Simulation summary

formula & symmetry & system & expt. & method & volume [Å3/atom] \\
\hline
TiAl2 & Pmmn & -0.75% equibiaxial strain in (001) & unstrained TiAl2 (Cmmm): volume = 16.09 Å³/atom (diffraction) & DFT (r2SCAN) & 16.2 \\
TaPd & P4/nmm & +2% [100] uniaxial strain & - & DFT (LDA) & 15.7 \\
TaSn3Se8 & P-3m1 & - & - & rev-vdW-DF2 & 25.2 \\
MoCu & Pmma & - & - & r2SCAN+SOC & 13.6 \\
selenium(VI) fluoride & Im-3m & P = 6 GPa & - & r2SCAN+D3(BJ) & 12.5 \\
VSCl & C2/m & - & - & r2SCAN+D3(BJ) & 18.2 \\
LuHfNi2Ga4 & Amm2 & - & - & MACE-MPA-0 (machine-learned potential) & 15.9 \\
BaBiLiSSe2 & Cmcm & - & - & SevenNet-l3i5+D3(BJ) (machine-learned potential) & 25.8 \\
C20H17N3O3 & P1 & at 1 GPa & C20H17N3O3 (P1) at ambient pressure: volume = 10.45 Å³/atom (293 K, diffraction) & MACE-MPA-0+D3(BJ) (machine-learned potential) & 9.5 \\
ordered ScTe0.75Se0.25 & Cmmm & -2.4% [100] uniaxial strain & - & DFT (r2SCAN) & 24.1 \\
beryllium telluride & P4_2/mnm & - & - & PET-OMat-S (machine-learned potential) & 23.9 \\
SrPd4O8 & R-3m & -1.5% equibiaxial strain in (0001) & - & AM05 & 14.7 \\
BaBiSe2F & P4/nmm & - & - & DFT (r2SCAN) & 27.3 \\
Pt7Al & Fm-3m & P = 6 GPa & - & DFT (LDA) & 14.4 \\
Tl2PdF3Br & Amm2 & - & - & WC & 21.8 \\
Ga4Al3SbAs6 & R3m & - & - & SevenNet-l3i5+D3(BJ) (machine-learned potential) & 23.8 \\
Li2CaAg2As2 & R-3m & - & - & mBEEF & 18.8 \\
TlMgSbBr6 & P312 & - & - & PET-OMAD-S (machine-learned potential) & 33.9 \\
AuAg6 & R-3m & P = 10 GPa & - & EAM (force field) & 16.0 \\
LiAgPbSe2 & P2/c & - & - & DFT (PBEsol) & 23.9 \\
Ti5Ta & P-62m & +2.4% uniaxial strain along [0001] & - & DFT (r2SCAN) & 17.7 \\
AgCu2Sn4 & C2/m & - & - & PET-OMAD-S (machine-learned potential) & 20.5 \\
Sr2Cu2Al & R-3m & +2.4% equibiaxial strain in (0001) & - & r2SCAN+SOC & 30.7 \\
Sr2ScTaO6 & P4/mmm & +0.5% [001] uniaxial strain & - & PET-MAD-S 1.6 (machine-learned potential) & 13.3 \\
MoPd7 & I4/mmm & -0.75% equibiaxial strain in (100) & - & PET-MAD-S 1.6 (machine-learned potential) & 14.8 \\
Pt2NiAg3 & C2/m & - & - & DFT (PBEsol) & 14.9 \\
Sr3Fe3Si2SbO14 & P321 & spins parallel & - & DFT (PBEsol) & 13.4 \\
MnOs6Ga & P-6m2 & - & - & DFT (r2SCAN) & 13.6 \\
PdAl2 & Fm-3m & P = 4 GPa & - & hybrid DFT (HSE06) & 16.6 \\
ordered PbSe0.5Te0.5 & Fd-3m & - & - & PET-OMAD-S (machine-learned potential) & 30.9 \\
Fe2TeS6 & P4_2/mnm & P = 15 GPa & - & PET-OMat-S (machine-learned potential) & 16.1 \\
MgSnSb2O8 & C2/m & - & - & DFT (r2SCAN) & 13.5 \\